Simulation summary

Task: estimate the DFT (LDA) result for CdSe (cadmium selenide) in P63/mmc.
Answer: bulk modulus K 62 GPa
Experimentally, CdSe (wurtzite, P63mc) has a bulk modulus of 53 GPa.

Task: estimate the DFT-r2SCAN result for Ga4AlPN6 in R3.
Answer: bulk modulus K 180 GPa

Task: estimate the MACE-MPA-0 (machine-learned potential) result for Hf2TaWCr8 in P-4m2.
Answer: bulk modulus K 196 GPa

Task: estimate the DFT-PBEsol result for BaF2 (barium fluoride) in P4/nmm.
Answer: bulk modulus K 57 GPa
Experiment gives BaF2 (cubic, Fm-3m) a bulk modulus of 57 GPa (293 K, polycrystal average from single-crystal data).

Task: estimate the DFT-HSE06 result for VMoPt8 in P4/m.
Answer: bulk modulus K 285 GPa

Task: estimate the PET-OMAD-S (machine-learned potential) result for Ta5In2C3 in R-3m.
Answer: bulk modulus K 185 GPa

Q: What does DFT-PBEsol give for CrTa2CN2 in I4/mmm?
A: The bulk modulus K is 280 GPa.

Q: What does DFT-PBEsol give for U2PdC2 in I4/mmm?
A: The bulk modulus K is 171 GPa.

Task: estimate the MACE-MPA-0 (machine-learned potential) result for Nb2Fe3Co in P63/mmc.
Answer: bulk modulus K 167 GPa

Task: estimate the MACE-MPA-0 (machine-learned potential) result for RhCu5 in P-3m1.
Answer: bulk modulus K 146 GPa

Q: What does vdW-DF3-opt2 give for CaZrN2 in R-3m?
A: The bulk modulus K is 172 GPa.

Q: What does SevenNet-l3i5 (machine-learned potential) give for Ag7Cu in I4/mmm?
A: The bulk modulus K is 98 GPa.

Q: What does PET-OMAD-S (machine-learned potential) give for MgLi8 in I4/mmm (remark: doubtful: it relaxed to a cell whose proportions differ from the given one's by over 8%)?
A: The bulk modulus K is 16 GPa.

Q: What does DFT-r2SCAN give for TiV4Mo in Cmmm?
A: The bulk modulus K is 185 GPa.

Q: What does BLYP give for Nb (niobium metal) in Fd-3m?
A: The bulk modulus K is 156 GPa.
When Nb (Im-3m) is measured, the bulk modulus is 169 GPa (298 K, isothermal, ultrasonic).

Task: estimate the DFT-PBEsol result for PdNiCuSn in Pmmm.
Answer: bulk modulus K 169 GPa

Task: estimate the PET-OMat-S (machine-learned potential) result for Fe3GaC2 in P63/mmc.
Answer: bulk modulus K 179 GPa

Q: What does DFT-r2SCAN give for La2Ni3MnSi4 in P-4m2 (lattice parameters set to La2Ni3MnGe4 values)?
A: The bulk modulus K is 87 GPa.

Task: estimate the DFT-r2SCAN result for MgIn2Se4 (magnesium indium selenide) in P-42m.
Answer: bulk modulus K 35 GPa

Q: What does PET-MAD-S 1.6 (machine-learned potential) give for IrSb in F-43m?
A: The bulk modulus K is 111 GPa.

Q: What does DFT-r2SCAN give for PdNi2Sn in P4/mmm?
A: The bulk modulus K is 179 GPa.

Task: estimate the DFT-PBEsol result for V3Co4Ge2Si2 in Immm.
Answer: bulk modulus K 210 GPa

Q: What does PET-OMat-S (machine-learned potential) give for Sn2GeSi in R-3m?
A: The bulk modulus K is 46 GPa.

Q: What does PET-OMat-S (machine-learned potential) give for RbBiS2 in R-3m?
A: The bulk modulus K is 38 GPa.

Q: What does DFT-PBEsol give for NiTeO in P4/nmm?
A: The bulk modulus K is 98 GPa.

Q: What does PET-OMat-S (machine-learned potential) give for MgCo2O3 in C2/m?
A: The bulk modulus K is 151 GPa.

Task: estimate the GAM result for MgCd2ZnS4 in P-42m.
Answer: bulk modulus K 53 GPa

Task: estimate the rev-vdW-DF2 result for Sr4Se3 in R-3m.
Answer: bulk modulus K 33 GPa

Task: estimate the MACE-MPA-0 (machine-learned potential) result for ZnHg3Te4 in P-43m.
Answer: bulk modulus K 36 GPa

Task: estimate the DFT-r2SCAN result for Ba3SiAlSn2 in Imm2 (lattice parameters set to Ba3GaAlSn2 values).
Answer: bulk modulus K 30 GPa

Q: What does DFT-HSE06 give for KTlGe2H6 in Pm?
A: The bulk modulus K is 9 GPa.

Q: What does DFT-PBEsol give for FeVO4 (iron(III) vanadate) in C2/m (remark: not the ground state; doubtful)?
A: The bulk modulus K is 126 GPa.
When FeVO4 (P2/c) is measured, the bulk modulus is 174 GPa (high-pressure powder XRD).